Q: What does r2SCAN meta-GGA give for cubic NaCu₃Ge₄O₁₂ (space group Im3̄)?
A: The volume is 9 Å³ per atom.

Task: estimate the r2SCAN meta-GGA result for orthorhombic CuBi (space group Pmma).
Answer: volume 23 Å³ per atom

Task: estimate the r2SCAN meta-GGA result for monoclinic Na₂ZnCoO₄ (space group P2/c).
Answer: volume 10 Å³ per atom

Task: estimate the r²SCAN+rVV10 result for trigonal Si₇C₇H (space group P3̄m1).
Answer: volume 10 Å³ per atom

In the lab, LaCoO3 (Pm-3m) shows a volume of 11.15 Å³/atom (diffraction).
Task: estimate the HSE06 hybrid DFT result for LaCoO3 (space group Pnma).
Answer: volume 11 Å³ per atom

Task: estimate the DFT (PBEsol) result for orthorhombic Ba₂Cu₂Ga (space group Immm).
Answer: volume 26 Å³ per atom

Q: What does r2SCAN meta-GGA give for K2Li2NbAlAs4 (space group C222)?
A: The volume is 24 Å³ per atom.

Q: What does r²SCAN+D4 give for Hf3TiPoTe (space group P4mm)?
A: The volume is 25 Å³ per atom.

Task: estimate the r2SCAN meta-GGA result for rhombohedral Ta₂Co₃Al (space group R3̄m).
Answer: volume 13 Å³ per atom

Q: What does r2SCAN meta-GGA give for trigonal Hf₆ON₂ (space group P3̄1m)?
A: The volume is 15 Å³ per atom.

Task: estimate the r2SCAN meta-GGA result for TiClF3 (space group I41/a).
Answer: volume 21 Å³ per atom

Q: What does r2SCAN meta-GGA give for K11Pt4(HSO3)4(SO3)4Br2Cl7 (space group P1)?
A: The volume is 19 Å³ per atom.